Transverse speed of sound: theory against experiment

rhombohedral Bi2Te3 (R-3m)
- calculated, r2SCAN meta-GGA: 1.26 km/s
- calculated, DFT-LDA: 1.74 km/s
- calculated, MS2: 1.31 km/s
- calculated, GGA-PBE: 1.21 km/s
- calculated, r2SCAN+D4: 1.5 km/s
- experiment: 1.55 km/s (polycrystal, 300 K, resonant ultrasound)

pyrope (Mg3Al2Si3O12)
- calculated, r2SCAN meta-GGA: 5.13 km/s
- experiment: 5.02 km/s (pyrope garnet, 298 K)
- experiment: 5.08 km/s (from the shear modulus)
- experiment: 5.06 km/s (pyrope, 298 K, zero-pressure intercept of fit, preliminary, sideband fluorescence)

Cu2CoSnS4 (I-42m)
- calculated, r2SCAN meta-GGA: 2.65 km/s
- experiment: 2.289 km/s (stannite, ceramic, 97% dense, 300 K, ultrasonic)

chalcopyrite ZnGeAs2 (I-42d)
- calculated, DFT-LDA: 2.79 km/s
- calculated, r2SCAN meta-GGA: 2.88 km/s
- calculated, BLYP: 2.68 km/s
- calculated, GGA-PBE: 2.7 km/s
- calculated, GGA-PBEsol: 2.739 km/s
- experiment: 2.73 km/s

In4Se3 (Pnnm)
- calculated, DFT-LDA: 1.76 km/s
- calculated, GGA-PBE: 1.57 km/s
- calculated, rev-vdW-DF2: 1.68 km/s
- calculated, r2SCAN meta-GGA: 1.68 km/s
- calculated, r2SCAN+rVV10: 1.75 km/s
- experiment: 1.81 km/s (polycrystal, ultrasonic measurement)

distorted-rutile NbO2 (I41/a)
- calculated, DFT-LDA: 3.68 km/s
- calculated, revTPSS: 3.74 km/s
- calculated, GGA-PBEsol: 3.74 km/s
- calculated, vdW-DF2: 3.85 km/s
- calculated, r2SCAN meta-GGA: 3.94 km/s
- experiment: 4.069 km/s (tetragonal, 298 K, Hill average from single-crystal constants, ultrasonic pulse)
- experiment: 4.041 km/s (tetragonal, 296 K, Hill average from single-crystal constants, ultrasonic pulse)

hcp Hf
- calculated, revPBE: 2.08 km/s
- calculated, optB88-vdW: 2 km/s
- calculated, optB86b-vdW: 2.03 km/s
- calculated, r2SCAN meta-GGA: 2.16 km/s
- calculated, DFT-LDA: 1.94 km/s
- experiment: 2000 m/s, or 2 km/s (hcp)

alpha-Ni2SiO4
- calculated, r2SCAN+U: 4.06 km/s
- experiment: 4.049 km/s (olivine, 298 K, Hill average from measured single-crystal elastic constants, Brillouin scattering)

Ca5(PO4)3F (P63/m)
- calculated, r2SCAN meta-GGA: 3.73 km/s
- experiment: 3.81 km/s (fluorapatite, isotropic polycrystalline average)

CoSb3 (Im-3)
- calculated, DFT-LDA: 2.89 km/s
- calculated, r2SCAN meta-GGA: 2.95 km/s
- calculated, AM05: 2.86 km/s
- calculated, BEEF-vdW: 2.74 km/s
- calculated, GGA-PBE: 2.789 km/s
- experiment: 2788 m/s, or 2.788 km/s (skutterudite, 298 K)
- experiment: 2.83 km/s (skutterudite, 298 K, 99% dense)

Te (P3121)
- calculated, DFT-LDA: 1.952 km/s
- calculated, GGA-PBEsol: 1.878 km/s
- calculated, GGA-PBE: 2.055 km/s
- calculated, PET-MAD-S 1.6+D3(BJ) (machine-learned potential): 1.263 km/s
- calculated, r2SCAN meta-GGA: 1.39 km/s
- experiment: 1.41 km/s (polycrystal, 98% dense, ultrasonic pulse-echo)

rock-salt NiO
- calculated, GGA-PBEsol: 3.28 km/s
- calculated, GGA-PBE: 3.33 km/s
- calculated, DFT-LDA: 3.2 km/s
- calculated, MACE-MPA-0 (machine-learned potential): 4.249 km/s
- calculated, optB86b-vdW: 3.36 km/s
- experiment: 3.68 km/s (293 K)
- experiment: 3.65 km/s (298 K)

hexagonal GaN
- calculated, HSE06 hybrid DFT: 4.375 km/s
- calculated, GGA-PBEsol: 4.187 km/s
- calculated, DFT-LDA: 4.241 km/s
- calculated, r2SCAN meta-GGA: 4.324 km/s
- calculated, GGA-PBE: 4.197 km/s
- experiment: 4.444 km/s (single crystal, average of measured single-crystal elastic constants)

hcp Re (P63/mmc)
- calculated, EAM (force field): 2.834 km/s
- calculated, r2SCAN+D3: 2.95 km/s
- calculated, GGA-PBEsol: 2.961 km/s
- calculated, rVV10: 2.91 km/s
- calculated, GGA-PBE: 2.9 km/s
- experiment: 2930 m/s, or 2.93 km/s (hcp)

Al2Si2O5(OH)4 (P1)
- calculated, r2SCAN+rVV10: 3.29 km/s
- experiment: 2.84 km/s (kaolinite)

samarium gallium garnet (Sm3Ga5O12)
- calculated, r2SCAN meta-GGA: 3.56 km/s
- experiment: 3.522 km/s (garnet, 293 K, Hill average of single-crystal elastic constants, ultrasonic pulse)